Calculated properties

| formula | space group | system | functional | volume [A^3/atom] | expt. |
|---|---|---|---|---|---|
| In3GaAs3P | P4/mmm | - | MACE-MPA-0 (machine-learned potential) | 21.9 | - |
| TaV<sub>5</sub>Rh<sub>2</sub> | P-4m2, no. 115 | (001) plane strained biaxially by -2% | BEEF-vdW | 14.0 | - |
| Fe<sub>3</sub>IrSi<sub>4</sub> | R3, no. 146 | - | DFT (PBEsol) | 11.4 | - |
| Ta<sub>2</sub>NbSbO<sub>10</sub> | Pm, no. 6 | - | DFT (PBEsol) | 16.5 | - |
| V<sub>5</sub>Se<sub>4</sub> | I4/m, no. 87 | - | PET-MAD-S 1.6 (machine-learned potential) | 15.9 | - |
| TiV<sub>3</sub>C<sub>3</sub> | R3m, no. 160 | (0001) plane strained biaxially by +1.5% | GFN1-xTB (tight binding) | 9.9 | - |
| C<sub>14</sub>H<sub>8</sub>Se<sub>2</sub> | P2<sub>1</sub>/c, no. 14 | - | rVV10 | 11.5 | volume = 12.07 Å³/atom (298 K, diffraction) |
| K<sub>2</sub>InBr<sub>4</sub>Cl | I4mm, no. 107 | - | PET-OMat-S (machine-learned potential) | 38.1 | - |